r2SCAN run on Ru2NbTi [P4/mmm] finished: lattice parameter a = 4.402 Å, c = 3.119 Å, density = 9.421 g/cm^3, mean distance to the closest neighbouring atom = 2.698 Å, minimum first-shell coordination distance d_min of Ru = 2.698 Å, distance from ruthenium to the furthest atom in its first coordination sphere = 2.698 Å
r2SCAN run on Heusler SnPd2Y finished: lattice parameter a = 6.752 Å, density = 9.073 g/cm^3, mean distance to the closest neighbouring atom = 2.924 Å, minimum first-shell coordination distance d_min of Pd = 2.924 Å, distance from palladium to the furthest atom in its first coordination sphere = 2.924 Å; vs measured: a = 6.716 Å (polycrystal, powder X-ray diffraction)
HSE06 run on Ga2CuAgO4 [P-6m2], -3.6% (0001) biaxial strain finished: lattice parameter a = 2.882 Å, c = 12.05 Å, density = 7.180 g/cm^3, mean distance to the closest neighbouring atom = 1.938 Å, minimum first-shell coordination distance d_min of Ga = 1.960 Å, distance from gallium to the furthest atom in its first coordination sphere = 1.961 Å
r2SCAN run on Ga2Mn [P4/mmm] finished: lattice parameter a = 4.316 Å, c = 2.620 Å, density = 6.612 g/cm^3, mean distance to the closest neighbouring atom = 2.525 Å
r²SCAN+D3(BJ) run on BiMgSbF12 [P1], +1.5% (001) biaxial strain finished: lattice parameter a = 5.077 Å, b lattice parameter = 5.487 Å, c = 8.587 Å, density = 4.777 g/cm^3, mean distance to the closest neighbouring atom = 1.938 Å, minimum first-shell coordination distance d_min of F = 1.853 Å
r2SCAN run on Y3SbTe2 [Immm] finished: lattice parameter a = 4.373 Å, b lattice parameter = 6.168 Å, c = 13.15 Å, density = 6.028 g/cm^3, mean distance to the closest neighbouring atom = 3.055 Å
r2SCAN run on ZrCaN2 [R-3m], +0.5% (0001) biaxial strain finished: lattice parameter a = 3.330 Å, c = 16.79 Å, density = 4.922 g/cm^3, mean distance to the closest neighbouring atom = 2.324 Å, minimum first-shell coordination distance d_min of Ca = 2.501 Å, distance from calcium to the furthest atom in its first coordination sphere = 2.501 Å
r2SCAN run on NiHfP [P-6m2] finished: lattice parameter a = 3.722 Å, c = 3.586 Å, density = 10.35 g/cm^3, mean distance to the closest neighbouring atom = 2.365 Å, minimum first-shell coordination distance d_min of P = 2.149 Å, distance from phosphorus to the furthest atom in its first coordination sphere = 2.149 Å
r2SCAN run on NaYRuH6 [F-43m], -2.4% biaxial strain in the (111) plane finished: lattice parameter a = 6.918 Å, density = 4.399 g/cm^3, mean distance to the closest neighbouring atom = 1.853 Å, minimum first-shell coordination distance d_min of Na = 2.414 Å, distance from sodium to the furthest atom in its first coordination sphere = 2.482 Å, lattice strain Δd/d_0 of the (111) planes = 1.474 %
r2SCAN run on Nb2TaHfC4 [Cmmm] finished: lattice parameter a = 6.388 Å, b lattice parameter = 9.016 Å, c = 3.190 Å, density = 10.72 g/cm^3, mean distance to the closest neighbouring atom = 2.241 Å
r2SCAN run on Zn2SiO4 [I-42m], at 12 GPa finished: lattice parameter a = 4.593 Å, c = 7.465 Å, density = 4.700 g/cm^3, mean distance to the closest neighbouring atom = 1.703 Å, minimum first-shell coordination distance d_min of Si = 1.616 Å, distance from silicon to the furthest atom in its first coordination sphere = 1.616 Å; vs measured: Zn2SiO4 (willemite, R-3) at ambient pressure: density = 4 g/cm³
r2SCAN run on In2AlCo4Ge [Pmmm], +1.5% (001) biaxial strain finished: lattice parameter a = 3.047 Å, b lattice parameter = 4.287 Å, c = 8.371 Å, density = 8.581 g/cm^3, mean distance to the closest neighbouring atom = 2.544 Å, minimum first-shell coordination distance d_min of Co = 2.476 Å
rVV10 run on SnHfSe2Te2 [C2/m], -1% (100) biaxial strain finished: lattice parameter a = 14.60 Å, b lattice parameter = 3.891 Å, c = 7.235 Å, density = 6.609 g/cm^3, mean distance to the closest neighbouring atom = 2.831 Å, minimum first-shell coordination distance d_min of Sn = 2.902 Å
HSE06 run on GaAs [P42/mnm], +3.6% (001) biaxial strain finished: lattice parameter a = 7.192 Å, c = 3.957 Å, density = 4.694 g/cm^3, mean distance to the closest neighbouring atom = 2.475 Å, minimum first-shell coordination distance d_min of Ga = 2.475 Å, distance from gallium to the furthest atom in its first coordination sphere = 2.545 Å; vs measured: unstrained GaAs (cubic, F-43m): density = 5307 kg/m³ (single crystal)
r2SCAN run on ordered Hg0.5Zn0.5Te [R3m] finished: lattice parameter a = 4.479 Å, c = 44.13 Å, density = 6.771 g/cm^3, mean distance to the closest neighbouring atom = 2.715 Å
HSE06 run on Si4C3Ge [I-42m], [110] axis strained uniaxially by -0.5% finished: lattice parameter a = 4.645 Å, c = 9.214 Å, density = 3.692 g/cm^3, mean distance to the closest neighbouring atom = 1.960 Å, minimum first-shell coordination distance d_min of Si = 1.906 Å, distance from silicon to the furthest atom in its first coordination sphere = 1.961 Å
r2SCAN run on CsCl-type AlRh, -2% (111) biaxial strain finished: lattice parameter a = 2.954 Å, density = 8.374 g/cm^3, mean distance to the closest neighbouring atom = 2.538 Å, minimum first-shell coordination distance d_min of Al = 2.538 Å, distance from aluminum to the furthest atom in its first coordination sphere = 2.619 Å, lattice strain Δd/d_0 of the (111) planes = 1.569 %; vs measured: unstrained AlRh (CsCl type, Pm-3m): a = 2.986 Å; unstrained AlRh (Pm-3m): density = 8.1 g/cm³ (X-ray)
r2SCAN run on L12 TiPd3 [Pm-3m], +1.5% uniaxial strain along [111] finished: lattice parameter a = 3.903 Å, density = 10.25 g/cm^3, mean distance to the closest neighbouring atom = 2.743 Å, minimum first-shell coordination distance d_min of Ti = 2.743 Å, distance from titanium to the furthest atom in its first coordination sphere = 2.777 Å, strain averaged over the two transverse directions = -0.358 %; vs measured: unstrained TiPd3 (Pm-3m): a = 3.82 Å (diffraction)
r2SCAN run on Ga4MgO7 [C2/c], at 1.5 gigapascals finished: lattice parameter a = 12.52 Å, b lattice parameter = 8.826 Å, c = 5.454 Å, density = 4.738 g/cm^3, mean distance to the closest neighbouring atom = 1.839 Å, minimum first-shell coordination distance d_min of Ga = 1.800 Å
HSE06 run on Rb3Li2I5 [Immm] finished: lattice parameter a = 4.588 Å, b lattice parameter = 6.263 Å, c = 27.30 Å, density = 3.830 g/cm^3, mean distance to the closest neighbouring atom = 3.198 Å, average bond length from Li to its 5 closest atoms = 2.934 Å
r2SCAN run on NiCoIr2 [C2/m] finished: lattice parameter a = 8.523 Å, b lattice parameter = 2.648 Å, c = 4.612 Å, density = 16.28 g/cm^3, mean distance to the closest neighbouring atom = 2.586 Å, angle β between the conventional lattice vectors a and c = 100.2 °
r2SCAN run on RhRu3 [P63/mmc] finished: lattice parameter a = 5.410 Å, c = 4.269 Å, density = 12.46 g/cm^3, mean distance to the closest neighbouring atom = 2.644 Å
PBEsol run on SnAuSb [P3m1] finished: lattice parameter a = 4.111 Å, c = 4.996 Å, density = 9.933 g/cm^3, mean distance to the closest neighbouring atom = 2.772 Å
r2SCAN run on Zn2CdMgBa2Se6 [C2/m], -0.8% (010) biaxial strain finished: lattice parameter a = 13.94 Å, b lattice parameter = 4.173 Å, c = 10.61 Å, density = 5.471 g/cm^3, mean distance to the closest neighbouring atom = 2.650 Å, minimum first-shell coordination distance d_min of Zn = 2.429 Å